Simulation summary

DFT-r2SCAN run on SnAlZr10Sb4 (C2, monoclinic), neutral Zr monovacancy (6-fold site), cell size N_atoms = 32 finished: electronic density of states near the Fermi level (within about 0.4 eV) = 0.687 states/eV per atom
PET-OMat-S (machine-learned potential) run on AcSCl(110) surface (F-43m, cubic), film thickness 12.3 Å finished: surface energy γ = 0.42 J/m²
HSE12 run on Y5Se5S2 (C2/m, monoclinic) finished: electronic density of states near the Fermi level (within about 0.4 eV) = 0.122 states/eV per atom
MACE-MPA-0 (machine-learned potential) run on La2Ni4P3 (I-4m2) finished: ΔH_f = -0.95 eV atom⁻¹
N12 run on CeLi2N2(10-11) surface (P-3m1, trigonal), film thickness 8.0 Å finished: ionisation energy = 2.89 eV
DFT-HSE06 run on Ti2LaCaO6 (R32, rhombohedral), neutral Ca antisite on the La site, cell size N_atoms = 40 finished: electronic density of states near the Fermi level (within about 0.4 eV) = 0.211 states/eV per atom
DFT-HSE06 run on SnScSr(100) surface (P4/nmm, tetragonal), film thickness 4.8 Å finished: electronic density of states near the Fermi level (within about 0.2 eV) = 1.468 states/eV per atom
AM05 run on CuGaSn2O6 (R3) finished: calculated band gap = 0.00 eV
DFT (LDA) run on Pb2GeBr6 (P-31m, trigonal), atomically thin sheet, number of layers: 2 finished: ionisation energy = 6.73 eV
DFT-r2SCAN run on Ag7AuCuSn2 (Cm) finished: ΔH_f = 0.03 eV atom⁻¹
DFT-r2SCAN run on Y2CoZn (Fm-3m) finished: volume per atom = 20.3 Å³/atom
HSEsol run on Sn2TaZrS8 (P2/m, monoclinic), neutral S monovacancy (site 1 of 4), cell size N_atoms = 24 finished: electronic density of states near the Fermi level (within about 0.4 eV) = 0.190 states/eV per atom
DFT-HSE06 run on ScYTe3(010) surface (P21/m, monoclinic), film thickness 6.3 Å finished: ionisation energy = 5.49 eV
BLYP run on ZnMg2O3, (001) slab, ~13 Å slab cut parallel to the {100} planes of the cubic parent structure finished: electron affinity = 2.95 eV
DFT-PBEsol run on MnNaRb2H6 (P-3m1, trigonal) finished: isotropic shear modulus μ (Hill approximation) = 8.36 GPa, polycrystalline Young's modulus (Hill) = 20.57 GPa, single-crystal elastic constant C11 = 27.74 GPa, single-crystal elastic constant C12 = 9.10 GPa, single-crystal elastic constant C13 = -0.60 GPa, single-crystal elastic constant C33 = 43.79 GPa
DFT-HSE06 run on Hf2CoAl3 (P63/mmc), neutral Hf vacancy, 36-atom cell (remark: doubtful) finished: total spin magnetic moment of the cell = 10.87 μ_B
DFT-PBEsol run on TlMnSbI6 (P312), (11-20) surface, 3.8 Å film finished: electron affinity = 4.27 eV
DFT-PBEsol run on MnFe2Ni3 (Amm2), (110) surface, 4.9 Å film finished: magnetic moment per atom = 1.85 μB/atom
DFT-HSE06 run on RbIrPoO6 (P312), neutral Cu interstitial, 27-atom cell finished: calculated largest gap near E_F = 0.569 eV, calculated occupied-unoccupied gap = 0.569 eV, total spin magnetic moment of the cell = 5 μ_B, maximum spin magnetic moment on a single atom = 1.099 μ_B
DFT-HSE06 run on Mn3Cr2V4(0001) surface (P-3m1, trigonal), film thickness 14.9 Å (remark: doubtful: it includes the strain energy of another functional's geometry) finished: surface energy γ = 3.71 J/m²
DFT-r2SCAN run on Ga5AuTe8 (C2, monoclinic), neutral Ga interstitial, cell size N_atoms = 56 finished: displacement d_max of the most displaced host atom = 0.251 Å
DFT-r2SCAN run on ordered Ge1.5Si1.5C2 (Imm2, orthorhombic) finished: a-axis lattice constant = 3.268 Å, lattice parameter b = 3.302 Å, length of lattice vector c = 23.82 Å
DFT-r2SCAN run on LaPd2Al2 (P4/nmm), neutral La-on-Al antisite (4-fold site), 30-atom cell finished: electronic density of states near the Fermi level (within about 0.4 eV) = 0.652 states/eV per atom
TM run on MgGeP2 (I-42d), Au substituting for Ge, 1 in 8 (remark: doubtful: it includes the strain energy of another functional's geometry) finished: substitution energy = 2.74 eV
DFT-r2SCAN run on Rh2WMg(110) surface (P4/mmm, tetragonal), film thickness 6.1 Å finished: electronic density of states near the Fermi level (within about 0.2 eV) = 0.622 states/eV per atom
OFR2 run on ScSbNi2O6 (R3, rhombohedral) finished: maximum spin magnetic moment on a single atom = 1.518 μ_B; vs measured: ordered moment 1.72 μB (for Ni, 4 K, neutron powder diffraction)
DFT-HSE06 run on ordered Cd0.5Hg0.5S0.5Se0.5(100) surface (Pmn21, orthorhombic), film thickness 8.5 Å finished: average distance from each atom to its closest neighbor = 2.522 Å, separation of the film's two opposite outermost atomic planes = 6.928 Å, smallest interatomic separation = 2.469 Å
DFT-r2SCAN run on Zn4AgAu3(11-20) surface (R-3m, rhombohedral), film thickness 4.4 Å finished: surface energy γ = 0.84 J/m²
WC run on Ni4RhCoSi6 (I4/mmm, tetragonal) (remark: doubtful: it includes the strain energy of another functional's geometry) finished: ΔH_f = -0.38 eV atom⁻¹
DFT (LDA) run on ordered WHf0.5Ti0.5SiGe3 (C2, monoclinic) (remark: doubtful: it includes the strain energy of another functional's geometry) finished: ΔH_mix relative to WTiSiGe3 (C2) and WHfSiGe3 (C2) = 0.412 meV atom⁻¹
DFT-r2SCAN run on Ga2SSeTe(010) surface (Cc, monoclinic), film thickness 10.3 Å finished: average distance from each atom to its closest neighbor = 2.342 Å, separation of the film's two opposite outermost atomic planes = 9.204 Å, smallest interatomic separation = 2.085 Å
HSEsol run on Sc2Te3 (R-3), (11-20) surface, 3.5 Å film finished: calculated band gap = 1.59 eV